According to vdW-DF-cx, Ga5As2Sb3 (I-4m2) (+2.4% uniaxial strain along [110]) has a calculated electronic band gap of 0.00 eV.

According to DFT-HSE06, AlIn (Amm2) has a calculated electronic band gap of 0.00 eV.

According to DFT-PBEsol, α-Ta2C (+3% biaxial strain in the (11-20) plane, other dimensions held) has a N(E) within ~0.2 eV of EF of 0.246 states/eV per atom, an E(ε) − E(0) of 45.12 meV atom⁻¹ and an average in-plane stress (σxx + σyy)/2 (tensile > 0) of 16.84 GPa.

In experiments on unstrained Na2CO3 (C2/m), the volume is 11.52 Å³/atom (diffraction). At the DFT (LDA) level, Na2CO3 (P63/mmc) (-0.5% biaxial strain in the (0001) plane) shows a V/N of 11.4 Å3/atom.

According to DFT-HSE06, BaZnSi (#194) has a N(E) within ~0.2 eV of EF of 0.141 states/eV per atom.

At the DFT-r2SCAN level, BaCa2ZnSi2O8 (#164) shows an electron band mass of 0.42 mₑ.

According to SevenNet-l3i5 (machine-learned potential), Fe4CoIn5 (#123) has a bulk modulus B of 144 GPa.

At the DFT-PBEsol level, ordered AgTlS1.5Te0.25Se0.25 (#1) shows an a-axis length of 7.263 Å, a cell length b of 7.297 Å, a c-axis length of 8.420 Å, a density ρ of 6.500 g/cm³, an average distance from each atom to its closest neighbor of 2.531 Å and a shortest Se–neighbor distance in the first coordination shell of 2.625 Å.